## Sc5Pd4Al [No. 123]
DFT (PBEsol) results
density of states within about 0.2 eV of the Fermi level: 0.657 states/eV per atom

## Ga3Al5P2As6 [R3m]
WC results
calculated widest gap near the Fermi level: 1.072 eV
calculated gap between filled and empty levels: 1.072 eV

## Na3Sr2CaSb2Bi [No. 38], (010) surface, 7.0 Å thin film
hybrid DFT (HSE06) results
remark: doubtful: it includes the strain energy of another functional's geometry
surface energy: 0.65 J/m²

## Ca2Ir4NiP3 [No. 115], neutral missing calcium atom, vs. pure elements, 30 atoms/cell
r2SCAN+rVV10 results
formation energy: 3.82 eV

## BaAg2GeS4 [No. 23], (010) surface, 10.3 Å thin film
PBEsol+D3(BJ) results
remark: doubtful: it includes the strain energy of another functional's geometry
surface energy: 0.68 J/m²

## Cu3AlS4 [No. 121]
DFT (LDA) results
density of states within about 0.4 eV of the Fermi level: 0.601 states/eV per atom

## BaCuBiTe3 [No. 2], antimony atom occupying a bismuth lattice site, 1-in-6 replacement
r2SCANh results
calculated widest gap near the Fermi level: 1.222 eV
calculated gap between filled and empty levels: 1.222 eV

## SrIrGaO6 [No. 149], lead atom occupying a gallium lattice site, 1-in-6 replacement
DFT (PBEsol) results
substitution energy: 2.17 eV

## HfNbN2 [Pbcm], (110) surface, 8.0 Å film
DFT (PBEsol) results
surface energy: 2.68 J/m²

## BiF3 [Pnma]
r2SCAN+D4 results
remark: doubtful: it relaxed to a cell whose proportions differ from the given one's by over 8%
volume: 13.6 Å³ per atom
observed: BiF3 (Fm-3m): volume 12.10 Å³/atom (295 K, diffraction)

## MoSi2 [No. 62], aluminum atom occupying a silicon lattice site (10-fold site), 1-in-16 replacement
DFT (LDA) results
density of states within about 0.4 eV of the Fermi level: 0.158 states/eV per atom

## ordered In1.5Ga1.5S4 [No. 44], neutral missing sulfur atom (site 2 of 4), 28-atom supercell
r2SCAN+SOC results
density of states within about 0.4 eV of the Fermi level: 0.191 states/eV per atom

## V2GaC MAX phase, scandium atom occupying a gallium lattice site, 1-in-8 replacement
SG4 results
density of states within about 0.4 eV of the Fermi level: 0.614 states/eV per atom

## ZrTa2WC4 [No. 160], (11-20) surface, 6.3 Å thin film
HSE03 results
remark: doubtful: it includes the strain energy of another functional's geometry
surface energy: 3.24 J/m²

## ZrSn4S2Se8 [No. 8], isolated sheet, thickness of 2 layers
SevenNet-0+D3(BJ) (machine-learned potential) results
cleavage energy: 0.32 J/m²

## K2HfF6 [No. 189]
DFT (PBEsol) results
mean electron effective mass: 0.61 electron masses

## Sn5Ge3Si4 [No. 6], phosphorus atom occupying a silicon lattice site (next to 2 Ge and 2 Si), 1-in-8 replacement
DFT (r2SCAN) results
density of states within about 0.4 eV of the Fermi level: 0.152 states/eV per atom

## CaAg2S2 [No. 164], (11-20) surface, 8.3 Å thin film
hybrid DFT (HSE06) results
surface energy: 0.60 J/m²

## KNaHg2Br6 [No. 148], (11-20) surface, 10.7 Å thin film
HSE12+SOC results
calculated band gap: 4.00 eV

## Hf3Ti3Ge2Si [No. 189], (10-10) surface, 18.1 Å thin film
optB86b-vdW results
remark: doubtful: it includes the strain energy of another functional's geometry
surface energy: 2.45 J/m²

## VMnFeGa [F-43m], (110) surface, 4.0 Å film
DFT (r2SCAN) results
remark: doubtful
surface energy: 1.72 J/m²

## BaLaFeO4 [No. 107], (100) surface, 5.6 Å thin film
DFT (PBEsol) results
remark: doubtful
surface energy: 1.03 J/m²

## TaW3Se8 [No. 44], bromine atom occupying a selenium lattice site (site 4 of 4), 1-in-16 replacement
optB88-vdW results
density of states within about 0.4 eV of the Fermi level: 0.201 states/eV per atom

## 3R-AgInO2, iron atom occupying an indium lattice site, 1-in-7 replacement
TASK results
net spin moment of the cell: 5 μB
largest spin moment on one atom: 4.190 μB